Simulation summary

Experiment gives MgMoO4 (C2/m) a band gap of 4.97 eV (single crystal, optical absorption edge). At the HSE06 level, wolframite-type magnesium molybdate in P2/c shows a theoretical max. energy gap near EF of 3.907 eV and a theoretical E_LUMO − E_HOMO of 3.907 eV. According to WC, cubic NiRuSc2 in Fm-3m has a mean density of states in a window of roughly ±0.4 eV centred on EF of 0.461 states/eV per atom.